Calculated properties

| compound | symmetry | system | lab value | theory | result |
|---|---|---|---|---|---|
| monoclinic ordered Y3Sc0.5Al0.5N4 | C2/m, no. 12 | - | - | LDA | heat of formation -2.02 eV atom⁻¹ |
| cubic SnZrBa2O6 | Fm-3m, no. 225 | - | - | PBEsol | ε_s 28.4 |
| monoclinic PbSi7C5Ge3 | Pm, no. 6 | - | - | LDA | mean density of states in a window of roughly ±0.4 eV centred on E_F 0.200 states/eV per atom |
| monoclinic ordered In0.25Ga0.25Al0.5N | Cm, no. 8 | under biaxial strain of -1.6% in the (001) plane | - | PBE | unit-cell parameter a 11.76 Å; cell length b 3.200 Å; length of lattice vector c 5.686 Å; crystal density 5.126 g/cc; mean NN distance 1.931 Å; shortest Al–neighbor distance in the first coordination shell 1.868 Å |
| cubic TiSrO3 | - | in the CaTiO3 lattice | TiSrO3 (Pm-3m): Debye temperature = 515 K (from heat capacity below 9 K, on a single crystal); TiSrO3 (perovskite, Pm-3m): longitudinal speed of sound = 8.03 km/s (isotropic aggregate value); unstrained TiSrO3 (Pm-3m): Poisson's ratio = 0.24; unstrained TiSrO3 (perovskite, Pm-3m): transverse speed of sound = 4.778 km/s (298 K, Hill average of single-crystal elastic constants, ultrasonic pulse) | r²SCAN | ν_VRH 0.248; polycrystalline longitudinal sound velocity 8.769 km s⁻¹; shear sound speed (polycrystalline) 5.074 km s⁻¹; Debye temperature from elastic constants 744.3 K |
| hexagonal ZnTe | P63mc, no. 186 | under uniaxial strain of -0.75% in the [11-20] direction | unstrained ZnTe (F-43m): volume = 28.22 Å³/atom (diffraction) | PBE | cell volume per atom 30.5 Å³ per atom |
| ordered VS0.5Se1.5 | - | 2D form | - | PBEsol | magnetic moment per atom 0.30 Bohr magnetons per atom |
| cubic GaIrCu2 | Fm-3m, no. 225 | - | - | LDA | mean density of states in a window of roughly ±0.2 eV centred on E_F 0.450 states/eV per atom; average v_F 6.820 10⁵ m/s |